DFT-r2SCAN predicts that Pd2Sr2SiGe5 (space group Amm2, orthorhombic) has a lattice constant a of 6.320 Å, a lattice constant b of 6.338 Å, a lattice constant c of 10.13 Å, a density of 6.379 g/cm³ and a mean distance to the nearest neighbour of 2.654 Å.
r2SCAN+rVV10 gives Pb2SeTe (space group Cm, monoclinic) a lattice constant a of 12.32 Å, a lattice constant b of 4.390 Å, a lattice constant c of 4.684 Å, a density of 8.143 g/cm³, a mean distance to the nearest neighbour of 2.908 Å and a β of the conventional cell of 90.45 °.
DFT-PBEsol gives L10 NiFe (space group P4/mmm) (+2.25% uniaxial strain along [110]) a lattice constant a of 2.481 Å, a lattice constant c of 3.520 Å, a density of 8.784 g/cm³, a mean distance to the nearest neighbour of 2.463 Å, a shortest distance from Fe to its first shell of neighbours of 2.463 Å and a longest distance from Fe to its first shell of neighbours of 2.506 Å. When unstrained NiFe (tetrataenite, P4/mmm) is measured, a = 2.533, c = 3.582 Å (X-ray diffraction) and the density is 8.275 g/cm³ (calculated from cell).
DFT-PBEsol gives FeBi3O7 (space group C2221) (remark: not the ground state) a lattice constant a of 7.665 Å, a lattice constant b of 10.48 Å, a lattice constant c of 7.373 Å, a density of 8.911 g/cm³ and a mean distance to the nearest neighbour of 2.063 Å.
DFT-r2SCAN gives In2Pd (space group Fm-3m, cubic) a lattice constant a of 6.394 Å, a density of 8.538 g/cm³ and a mean distance to the nearest neighbour of 2.769 Å.
DFT-PBEsol predicts that GaIn2As3 (space group C2/m, monoclinic) (-2% biaxial strain parallel to (001)) has a lattice constant a of 5.557 Å, a lattice constant b of 5.432 Å, a lattice constant c of 16.84 Å, a density of 6.851 g/cm³, a mean distance to the nearest neighbour of 2.648 Å and a strain normal to the (001) plane of 1.192 %.
DFT-r2SCAN gives Cs4Ca4AsPSb2 (space group Aem2) a lattice constant a of 10.61 Å, a lattice constant b of 10.61 Å, a lattice constant c of 17.11 Å, a density of 3.593 g/cm³, a mean distance to the nearest neighbour of 3.278 Å and a shortest distance from Cs to its first shell of neighbours of 3.818 Å.
DFT-r2SCAN gives Ag2Au8NbTa (space group P4/mmm, tetragonal) (-0.75% [001] uniaxial strain) a lattice constant a of 2.926 Å, a lattice constant c of 24.47 Å, a density of 16.37 g/cm³, a mean distance to the nearest neighbour of 2.880 Å, a shortest distance from Ta to its first shell of neighbours of 2.861 Å and a longest distance from Ta to its first shell of neighbours of 2.926 Å.
DFT-r2SCAN predicts that Cd5S3SeTe (space group R3m) (at 2 GPa) has a lattice constant a of 3.934 Å, a lattice constant c of 48.73 Å, a density of 6.597 g/cm³, a mean distance to the nearest neighbour of 2.764 Å, a shortest distance from Cd to its first shell of neighbours of 2.721 Å and a longest distance from Cd to its first shell of neighbours of 2.970 Å.
DFT-r2SCAN gives Pd4W (space group R-3m, rhombohedral) a lattice constant a of 2.773 Å, a lattice constant c of 33.90 Å, a density of 13.45 g/cm³ and a mean distance to the nearest neighbour of 2.745 Å.
DFT-r2SCAN predicts that Zr6Hf2ON (space group I4/mmm, tetragonal) has a lattice constant a of 6.417 Å, a lattice constant c of 9.101 Å, a density of 8.279 g/cm³ and a mean distance to the nearest neighbour of 2.450 Å.
DFT-PBEsol predicts that monoclinic Nb6C5 has a lattice constant a of 5.450 Å, a lattice constant b of 9.418 Å, a lattice constant c of 5.439 Å, a density of 7.799 g/cm³, a mean distance to the nearest neighbour of 2.135 Å and a β of the conventional cell of 109.6 °. As measured, Nb6C5 (C2/m) has a = 5.447, b = 9.435, c = 5.447 Å (diffraction, on the paper's own axes).
DFT-PBEsol predicts that Cr3Ta4C7 (space group R3, rhombohedral) (FM configuration) has a lattice constant a of 8.078 Å, a lattice constant c of 7.470 Å, a density of 11.38 g/cm³ and a mean distance to the nearest neighbour of 2.084 Å.
DFT-r2SCAN predicts that Pd2CuSn (space group P4/mmm) has a lattice constant a of 3.999 Å, a lattice constant c of 3.839 Å, a density of 10.68 g/cm³ and a mean distance to the nearest neighbour of 2.772 Å. In the lab, Pd2CuSn (cabriite, Pmmm) shows a density of 11.1 g/cm³ (directly measured, natural mineral).
DFT-PBEsol predicts that WTiO5 (space group Pmc21, orthorhombic) (-0.75% [100] uniaxial strain) has a lattice constant a of 3.355 Å, a lattice constant b of 11.81 Å, a lattice constant c of 5.583 Å, a density of 4.679 g/cm³, a mean distance to the nearest neighbour of 1.791 Å and a shortest distance from O to its first shell of neighbours of 1.722 Å.
DFT-r2SCAN predicts that perovskite GaYO3 (space group Pnma, orthorhombic) has a lattice constant a of 5.544 Å, a lattice constant b of 7.558 Å, a lattice constant c of 5.263 Å, a density of 6.225 g/cm³ and a mean distance to the nearest neighbour of 2.035 Å.
DFT-r2SCAN gives In5AsSb4 (space group Cmmm, orthorhombic) a lattice constant a of 5.692 Å, a lattice constant b of 23.90 Å, a lattice constant c of 4.117 Å, a density of 6.736 g/cm³ and a mean distance to the nearest neighbour of 3.007 Å.
DFT-r2SCAN predicts that La4IrO7 (space group C2/m) (-3% uniaxial strain along [010]) has a lattice constant a of 13.74 Å, a lattice constant b of 3.829 Å, a lattice constant c of 9.609 Å, a density of 7.745 g/cm³, a mean distance to the nearest neighbour of 2.211 Å and a shortest distance from O to its first shell of neighbours of 1.915 Å.
DFT-r2SCAN predicts that NbMoB2 (space group Amm2) has a lattice constant a of 3.120 Å, a lattice constant b of 3.228 Å, a lattice constant c of 8.609 Å, a density of 8.063 g/cm³ and a mean distance to the nearest neighbour of 2.111 Å.
DFT-r2SCAN predicts that MnW2Ti (space group P4/nmm, tetragonal) has a lattice constant a of 4.345 Å, a lattice constant c of 6.176 Å, a density of 13.40 g/cm³, a mean distance to the nearest neighbour of 2.633 Å, a shortest distance from W to its first shell of neighbours of 2.640 Å and a longest distance from W to its first shell of neighbours of 3.250 Å.
DFT-r2SCAN gives SrHg2InBi (space group C2/m) a lattice constant a of 12.80 Å, a lattice constant b of 5.159 Å, a lattice constant c of 10.20 Å, a density of 9.153 g/cm³, a mean distance to the nearest neighbour of 2.990 Å and a β of the conventional cell of 118.9 °.
HSE06+D3 gives C18H16Cl2N4Pd (space group P-1, triclinic) (pressurized to 2 GPa) a lattice constant a of 6.813 Å, a lattice constant b of 7.507 Å, a lattice constant c of 9.093 Å, a density of 1.995 g/cm³, a mean distance to the nearest neighbour of 1.200 Å and a shortest distance from Cl to its first shell of neighbours of 2.286 Å. When C18H16Cl2N4Pd (P-1) is measured, a = 7.166, b = 7.916, c = 9.529 Å (293 K, X-ray diffraction, on the paper's own axes).
DFT-r2SCAN gives RuHf3Ba4O12 (space group P4/mmm, tetragonal) a lattice constant a of 4.134 Å, a lattice constant c of 16.48 Å, a density of 8.121 g/cm³ and a mean distance to the nearest neighbour of 2.220 Å.
DFT-r2SCAN predicts that CuPtRhTi (space group Pmmm, orthorhombic) has a lattice constant a of 3.526 Å, a lattice constant b of 3.875 Å, a lattice constant c of 4.038 Å, a density of 12.32 g/cm³, a mean distance to the nearest neighbour of 2.620 Å and a shortest distance from Ti to its first shell of neighbours of 2.620 Å.
DFT-r2SCAN gives Nb2Se3 (space group P21/m, monoclinic) a lattice constant a of 6.601 Å, a lattice constant b of 3.472 Å, a lattice constant c of 9.278 Å, a density of 6.806 g/cm³, a mean distance to the nearest neighbour of 2.578 Å and a β of the conventional cell of 104.1 °. Experiment gives it a = 6.503, b = 3.434, c = 9.215 Å (diffraction, on the paper's own axes) and a density of 7.012 g/cm³ (Mo2S3 type, X-ray density, X-ray diffraction).
DFT-r2SCAN predicts that Pt5W (space group P4/mmm, tetragonal) has a lattice constant a of 2.764 Å, a lattice constant c of 12.06 Å, a density of 20.88 g/cm³, a mean distance to the nearest neighbour of 2.752 Å, a shortest distance from W to its first shell of neighbours of 2.739 Å and a longest distance from W to its first shell of neighbours of 2.764 Å.
DFT-r2SCAN gives In6Mg2SrBa (space group C222, orthorhombic) (-1.5% biaxial strain parallel to (001)) a lattice constant a of 6.637 Å, a lattice constant b of 12.46 Å, a lattice constant c of 6.808 Å, a density of 5.676 g/cm³, a mean distance to the nearest neighbour of 3.015 Å and a shortest distance from Ba to its first shell of neighbours of 3.604 Å.
r2SCAN+D3(BJ) gives Mo2TiS2Se4 (space group P3m1, trigonal) (-1% [1-100] uniaxial strain) a lattice constant a of 3.289 Å, a lattice constant c of 19.46 Å, a density of 5.609 g/cm³, a mean distance to the nearest neighbour of 2.486 Å, a shortest distance from S to its first shell of neighbours of 2.420 Å and a longest distance from S to its first shell of neighbours of 2.430 Å.
DFT-PBEsol predicts that Sc4RhCo2Hg (space group R-3m) (-1.2% biaxial strain in the (0001) plane) has a lattice constant a of 4.477 Å, a lattice constant c of 22.75 Å, a density of 7.584 g/cm³, a mean distance to the nearest neighbour of 2.701 Å, a shortest distance from Hg to its first shell of neighbours of 2.816 Å and a longest distance from Hg to its first shell of neighbours of 3.247 Å.
DFT-r2SCAN gives Ru8W (space group I4/mmm, tetragonal) a lattice constant a of 8.089 Å, a lattice constant c of 3.800 Å, a density of 13.25 g/cm³, a mean distance to the nearest neighbour of 2.672 Å, a shortest distance from Ru to its first shell of neighbours of 2.660 Å and a longest distance from Ru to its first shell of neighbours of 2.728 Å.
DFT-r2SCAN gives Si7GeSn6 (space group Imm2, orthorhombic) (pressurized to 8 GPa) a lattice constant a of 4.042 Å, a lattice constant b of 4.077 Å, a lattice constant c of 40.37 Å, a density of 4.899 g/cm³, a mean distance to the nearest neighbour of 2.454 Å and a shortest distance from Ge to its first shell of neighbours of 2.534 Å.
DFT-r2SCAN gives SnMg4SiO8 (space group P3m1, trigonal) a lattice constant a of 6.014 Å, a lattice constant c of 5.013 Å, a density of 3.935 g/cm³, a mean distance to the nearest neighbour of 1.857 Å, a shortest distance from O to its first shell of neighbours of 1.645 Å and a longest distance from O to its first shell of neighbours of 2.119 Å.